Calculated properties

At the rigid-ion Morse (force field) level, ScAl3O6 (R3) (+2.4% uniaxial strain along [0001]) (remark: without LO-TO splitting) shows a highest zone-center phonon of 858 cm-1.
At the PBE level, InGaAsSb (Cm, no. 8) (biaxial ε_∥ = +3%, (010) plane) shows a lattice constant a of 16.79 Å, a lattice constant b of 4.295 Å, a lattice constant c of 10.77 Å, a density of 5.084 g/cm³, a mean distance to the nearest neighbour of 2.653 Å and a shortest distance from Sb to its first shell of neighbours of 2.699 Å.
At the PET-OMAD-S (machine-learned potential) level, Hg2Bi (P6/mmm, no. 191) (remark: doubtful: it relaxed to a cell whose proportions differ from the given one's by over 8%) shows an elastic constant C11 of 58.57 GPa, an elastic constant C12 of 64.77 GPa, an elastic constant C13 of 44.70 GPa, an elastic constant C33 of 69.85 GPa and an elastic constant C44 of -4.21 GPa.
According to r²SCAN, Na2MoO3 (C2/m) has a mean distance from the Mo site to its 6 nearest neighbours of 2.077 Å.
According to PBEsol, VNbO4 (Cmmm, no. 65) (-3% [100] uniaxial strain) has a magnetic moment of 0.31 μB/atom.
At the LDA level, Hg2NF (R3m) shows a formation energy of -0.17 eV/atom.
Experimentally, LiTaO3 (R3c) has a volume of 10.56 Å³/atom (diffraction). At the RPBE level, ferroelectric LiTaO3 (R3c) shows a volume of 11.2 Å³/atom.
According to MACE-MPA-0 (machine-learned potential), NbW3AlN5 (P3m1, no. 156) has a volume of 9.9 Å³/atom.
According to PBEsol, CuNi3 (I4/mmm, no. 139) (under an applied pressure of 6 GPa) has a magnetic moment of 0.36 μB/atom.
At the PBEsol level, Zn4PTe2Br (Pmm2) shows a calculated smallest direct gap of 0.899 eV.
According to r2SCAN+rVV10, Ru2PtNi (P-6m2, no. 187) has a volume of 13.3 Å³/atom.
At the PBEsol level, TiMoRu2 (P4/mmm, no. 123) (in the unit cell of TiNbRu2) shows a lowest optical phonon at the zone centre (negative if imaginary) of 126.0 cm⁻¹.
According to PBEsol, Mn2IrPd (C2/m) has a lattice constant a of 8.588 Å, a lattice constant b of 2.761 Å, a lattice constant c of 4.613 Å, a density of 12.64 g/cm³, a mean distance to the nearest neighbour of 2.603 Å and a β of the conventional cell of 101.0 °.
Measurements on Cs2TiF6 (P-3m1) find a volume of 18.59 Å³/atom (295 K, diffraction). According to r²SCAN, Cs2TiF6 (P-3m1, no. 164) has a volume of 18.4 Å³/atom.
According to PET-MAD-S 1.6 (machine-learned potential), a two-dimensional crystal of Al2SeS has a formation energy of -0.91 eV/atom.
In the lab, Mg0.5Zn0.5O (alloy) shows a band gap of 4.5 eV (film). At the PBE+D3 level, MgZnO2 (P3m1) (+1% biaxial strain in the (0001) plane) shows a calculated band gap of 1.76 eV.
According to PBE, MnCo4Ni3 (P-4m2, no. 115) has a formation energy of 0.01 eV/atom.
At the r2SCAN+rVV10 level, a two-dimensional crystal of WMoSe4 shows an electron affinity of 3.89 eV.
At the r²SCAN level, Ta3Mo5 (Pmmm, no. 47) (+3% biaxial strain in (010), no Poisson relaxation) shows a mean distance to the nearest neighbour of 2.791 Å, a shortest distance from Ta to its first shell of neighbours of 2.790 Å and a longest distance from Ta to its first shell of neighbours of 3.304 Å.
At the PW91 level, L12 AuAg3 (Pm-3m) shows a volume of 17.7 Å³/atom.
At the PBE level, MgSn5O6 (Cm, no. 8) (+1.6% [010] uniaxial strain) shows a volume of 19.0 Å³/atom.
According to PBEsol, AuAg9In2 (Cmmm, no. 65) has a formation energy of -0.06 eV/atom.
According to revTPSS, CaSnPbCl6 (P312, no. 149) (biaxial ε_∥ = -2.4%, (0001) plane) has a calculated smallest direct gap of 3.214 eV.
At the PBEsol level, Ru4GeSi3 (R3, no. 146) (biaxial ε_∥ = +3%, (0001) plane) (remark: doubtful: the gap is so narrow that the bands may be crossed or inverted) shows a calculated band gap of 0.11 eV.